Computed values

With GW (G₀W₀@r2SCAN), we obtain for Cd2Pb2S3Te in R3m, no. 160 a calculated energy band gap of 1.30 eV.
With PBEsol, we obtain for KVBrCl5 in Imm2 (remark: doubtful: the cell and its end members may not have kept one structure) a mixing enthalpy with respect to F-43m KVCl6 and F-43m KVBr6 of -1.197 meV atom⁻¹.
With TPSS, we obtain for Sc2Zn in I4/mmm an electronic density of states near the Fermi level (within about 0.2 eV) of 1.351 states/eV per atom and an average vF of 1.896 10⁵ m/s.
With optB88-vdW, we obtain for Ca2NiAuIn4 in Amm2 (remark: doubtful: it includes the strain energy of another functional's geometry) an E_form of -0.48 eV atom⁻¹.
With r2SCAN, we obtain for HfZr2N3 in P-6m2, no. 187 (on the lattice of HfNb2N3) a phonon-limited in-plane resistivity ρab at 300 K of 24.12 μΩ·cm, a 300 K lattice-scattering resistivity along c of 9.335 μΩ·cm, an electron-phonon coupling constant λ of 0.423 and a mean free path le of conduction electrons at 300 K of 7.946 nm.
With r2SCAN, we obtain for ZrVB4 in Immm, no. 71 a calculated energy band gap of 0.00 eV.
Calculations on AgMgBi in F-43m (at 3 GPa) with r2SCAN yield an electronic density of states near the Fermi level (within about 0.2 eV) of 0.163 states/eV per atom and an average vF of 8.436 10⁵ m/s.
Calculations on RbO in Immm, no. 71 (on the lattice of CsO) with PBEsol yield a me* of 0.76 m0.
Calculations on AgSn4 in Ccce, no. 68 with r2SCAN yield a volume per atom of 25.8 Å³ per atom.
With r2SCAN, we obtain for Ti2Au2C in R-3m, no. 166 an E_form of -0.65 eV atom⁻¹.
Calculations on Cu3InGa2Te6 in Cm, no. 8 with r2SCAN yield a bulk modulus of 50 GPa.
Calculations on BaLaTe2 in R-3m, no. 166 (+1% biaxial strain in the (0001) plane) with vdW-DF-cx yield an electronic density of states near the Fermi level (within about 0.2 eV) of 0.495 states/eV per atom, an average vF of 5.323 10⁵ m/s, an E_strain of 1.171 meV atom⁻¹ and a mean in-plane stress σ∥ (positive = tensile) of 0.473 GPa.
Calculations on AlGaPN in I-4m2 with r2SCAN+rVV10 yield a calculated energy band gap of 0.00 eV.
With PET-OMat-S (machine-learned potential), we obtain for AgCu2SbTe4 in I-42m a min. optical phonon freq. at Γ (imag. as negative) of 39.48 1/cm.
Calculations on CsScCdI6 in P312, no. 149 with LDA yield a min. optical phonon freq. at Γ (imag. as negative) of 22.36 1/cm.
With PBEsol, we obtain for SrZnCdF6 in P312, no. 149 (+2% biaxial strain in the (0001) plane) a min. optical phonon freq. at Γ (imag. as negative) of 62.77 1/cm, an average high-frequency dielectric constant of 2.356, a directionally averaged long-wavelength refractive index of 1.535 and a birefringence Δn (ne − no) of -0.057.
With MS-PBEl, we obtain for AgGaSe2 (AGSe) in P3m1, no. 156 an E_form of -0.27 eV atom⁻¹. Experiment gives AgGaSe2 (I-42d) a formation enthalpy of -239.4 kJ/mol (298 K, EMF).
Calculations on MoSe2 (molybdenum diselenide) in R-3m, no. 166 with HSE06 yield a calculated energy band gap of 0.00 eV. Measurements on MoSe2 (P63/mmc) find a band gap of 1.09 eV (indirect, bulk).
Calculations on LiMgAuSe2 in Pccm, no. 49 with r2SCAN yield a volumetric mass density of 5.657 g/cm3, a mean nearest-neighbor separation of 2.530 Å, a cell length a of 5.403 Å, a unit-cell edge length b of 6.267 Å, a unit-cell edge length c of 6.695 Å and an average distance from the Li site to its 12 nearest neighbors of 3.222 Å.
Calculations on ScAgCd2 in Fm-3m, no. 225 (+1.6% biaxial strain in the (111) plane) with HSEsol (remark: without LO-TO splitting) yield a highest phonon wavenumber at q = 0 (without LO–TO splitting) of 219 1/cm.
Calculations on ScSb (scandium antimonide) in P6_3/mmc, no. 194 (at 0.5 GPa) with LDA yield a volume per atom of 24.2 Å³ per atom. When ScSb (Fm-3m) at ambient pressure is measured, the volume is 25.14 Å³/atom (diffraction).
Calculations on Au2SiTe3 in Cmc2_1, no. 36 with SCAN+rVV10 yield a volume per atom of 30.0 Å³ per atom.
Calculations on CrNi2 in Cmcm, no. 63 with r2SCAN+rVV10 yield a volume per atom of 10.5 Å³ per atom.
Calculations on SnPbZn2SeTe3 in Pm, no. 6 with r2SCAN+rVV10 yield a volume per atom of 30.5 Å³ per atom.